[evGW0@PBEsol] PtLi2S2 in Cmc21, no. 36: calculated minimum direct band gap = 2.633 eV
[HSE12s+SOC] Zn3STe2 in P3m1: calculated minimum direct band gap = 1.131 eV
[r2SCAN+rVV10] Sb2S2Se in R-3m, no. 166, at 1.5 GPa: calculated minimum direct band gap = 0.469 eV [experiment: Sb2S2Se (alloy, Pnma): band gap 1.42 eV (film, optical transmission)]
[HSE] IrCuK2H6 in P-3m1, no. 164, +1% biaxial strain in the (0001) plane: calculated minimum direct band gap = 3.231 eV, energy relative to the unstrained structure = 0.470 meV/atom, ⟨σ∥⟩ (tension positive) = 0.499 GPa
[HSE] AlB4P5 in R3m (remark: doubtful): calculated minimum direct band gap = 2.027 eV
[optB86b-vdW] Hf2TiRu3Fe3Si3 in Imm2: calculated minimum direct band gap = 0.309 eV
[GGA-PBEsol] Ga4Sr2BaO9 in R32, no. 155: calculated minimum direct band gap = 2.301 eV
[r²SCAN] LiZn2AlSe4 in I-4: calculated minimum direct band gap = 2.585 eV
[r²SCAN] CdZnIn4O8 in F-43m: calculated minimum direct band gap = 1.760 eV
[LC-ωPBE] ordered Ga0.5Al0.5N in P3m1, no. 156: calculated minimum direct band gap = 9.648 eV
[LAK] Mg2CdZn2Se5 in R3m: calculated minimum direct band gap = 2.106 eV
[GGA-PBEsol] ordered CsNaSe0.5Te0.5 in P4mm, no. 99: calculated minimum direct band gap = 2.094 eV